Calculated properties

1. gallium germanide (Ga8Ge) (space group C2/m), Sn_Ga (next to 8 Ga and 1 Ge), substituted fraction x = 1/24: r2SCAN (remark: doubtful: it relaxed to a cell whose proportions differ from the given one's by over 8%) average DOS within approximately ±0.4 eV of the Fermi level 0.376 states/eV per atom
2. niobium carbide (Nb10C7) (space group C2/m), (010)-oriented surface, 15.5-Å-thick slab: PBEsol average DOS within approximately ±0.2 eV of the Fermi level 0.577 states/eV per atom
3. In7GaP5As3 (space group P3m1), neutral P vacancy (site 2 of 5), 48-atom cell: r2SCAN largest local magnetic moment (spin contribution) 0.086 μ_B
4. chalcopyrite silver aluminium telluride, B_Al, substituted fraction x = 1/8: HSE06 calculated width of the largest electronic gap close to EF 1.995 eV, calculated HOMO-LUMO energy gap ΔEHL 1.995 eV [observed: undoped AgAlTe2 (I-42d): band gap 2.27 eV]
5. titanium vanadium germanide (TiVGe) (space group P4/nmm), (001)-oriented surface, 14.0-Å-thick slab: PBEsol work function 3.40 eV
6. GePdS2Se (space group C2/m), Cl_S (2-fold site), substituted fraction x = 1/12: r2SCAN-L calculated width of the largest electronic gap close to EF 1.120 eV, calculated HOMO-LUMO energy gap ΔEHL 0.000 eV
7. SrLaGa2 intermetallic (space group P21/m), (010)-oriented surface, 8.7-Å-thick slab: PBEsol calculated E_gap 0.00 eV
8. tantalum niobium carbide (TaNb3C4) (space group Pm-3m): optB88-vdW average DOS within approximately ±0.4 eV of the Fermi level 0.366 states/eV per atom
9. CoCu3 intermetallic (space group C2/m), (010)-oriented surface, 6.1-Å-thick slab: r2SCAN calculated E_gap 0.00 eV
10. AgSn5 intermetallic (space group Cmmm), (010)-oriented surface, 22.0-Å-thick slab: PBEsol E_surf 0.43 J/m^2
11. C2Hf4N3Nb (space group Cm): PET-MAD-S 1.6 (machine-learned potential) bulk modulus B 214 GPa
12. Sb6SeTe8, V_Te (q = 0) (site 2 of 4) in a sheet, 30 atoms per supercell: LAK conduction band minimum below the vacuum level 4.04 eV
13. calcium zirconium niobium oxide (CaZrNb2O8) (space group I-4m2): PBEsol Debye temperature (elastic) 422.5 K
14. Ni6AuZn5 (space group P2/m), neutral Au-on-Ni antisite (next to 2 Au, 4 Ni and 6 Zn), 24-atom cell, from the pure elements: LDA (remark: doubtful: it includes the strain energy of another functional's geometry) E_form 0.21 eV
15. TaCu3Zn2 intermetallic (space group P4/mmm), V_Zn (q = 0), 24 atoms per supercell: r2SCAN average outward displacement of the defect's nearest neighbors -0.052 Å, maximum host-atom displacement Δr_max 0.096 Å
16. calcium platinum silicide (CaPt4Si2) (space group P42/mnm), Si_i (q = 0), 28-atom supercell, referenced to the pure elements: r2SCAN+rVV10 (remark: doubtful: it includes the strain energy of another functional's geometry) E_form 1.76 eV
17. As3Sc4Se (space group Cmmm), V_Se (q = 0), 32-atom supercell, referenced to the pure elements: PBEsol E_form 4.09 eV
18. potassium gallium selenide (KGaSe2) (space group C2/c): AM05 mean atomic volume 31.0 Å3/atom
19. Cl2I2Zr (space group P2/c), Cu_i (q = 0), 30-atom supercell, referenced to the pure elements: r2SCAN+D3(BJ) (remark: doubtful: the run may have ended in a false, metastable or unconverged electronic or spin state) E_form 1.17 eV
20. At5Cs2Li3 (space group C2/m): r2SCAN electron band mass 0.26 mₑ
21. lanthanum thallium telluride (LaTl5Te4) (space group C2/m), (010)-oriented surface, 9.2-Å-thick slab: r2SCAN E_surf 0.31 J/m^2
22. VPdNi4 intermetallic (space group F-43m), N_i (q = 0), 24-atom supercell, referenced to the pure elements: HSE06 (remark: doubtful: it includes the strain energy of another functional's geometry) E_form 0.64 eV
23. CaAu2In2, (100) film, about 9 Å thick (on the ordered crystal's own axes), with Sn for the outermost In: HSE12 calculated E_gap 0.00 eV
24. YPd5Te (space group P4/mmm), Gd substituting for Y, 1 in 4: PBEsol substitutional energy 0.12 eV
25. Mg2Al3InTe8 (space group Pm): sX-LDA directionally averaged hole effective mass (harmonic mean) 0.566 mₑ
26. NbNiAs (space group Pnma): PET-OMat-S (machine-learned potential) mean atomic volume 14.5 Å3/atom
27. Hf5MoFe4 intermetallic (space group P4/mmm): PBEsol bulk modulus B 184 GPa
28. Ba2MgAu6Si (space group R-3m), (11-20) surface, 10.1 Å film: vdW-DF3-opt1 (remark: doubtful) average DOS within approximately ±0.2 eV of the Fermi level 0.418 states/eV per atom
29. Al5P4Sb (space group I-4), Sn substituting for P, 1 in 16: HSE06 calculated width of the largest electronic gap close to EF 0.780 eV, calculated HOMO-LUMO energy gap ΔEHL 0.614 eV, net spin magnetisation per cell 1 μ_B, largest local magnetic moment (spin contribution) 0.159 μ_B
30. ZrPt8 intermetallic (space group I4/mmm): r2SCAN unit-cell parameter a 8.449 Å, cell parameter along the c axis 3.974 Å, ρ 19.34 g/cm3, mean distance to the closest neighbouring atom 2.797 Å, average distance between Pt and its 12 nearest neighbours 2.816 Å [observed: a = 8.411, c = 3.96 Å (polycrystal, X-ray diffraction at room temperature)]
31. cadmium aluminum chloride (CdAlCl4) (space group P-1), two-dimensional (2D) nanosheet, 2 ML: mBEEF conduction band minimum below the vacuum level 3.47 eV
32. titanium tungsten aluminum carbide (Ti3W3Al2C4) (space group P3m1): HSE06 formation energy -0.47 eV atom⁻¹